Simulation summary

Formula	Symmetry	Case	Functional	Calculated direct gap E_g,dir [eV]	measured
pyrite-type RuS2	Pa-3	-	HSE06	2.165	smallest direct gap 1.85 eV
InTe	R3m	sheet, 2 layers	HSE06	1.683	InTe (P63/mmc): band gap 1.8 eV (film, 2 layers, scanning tunnelling spectroscopy)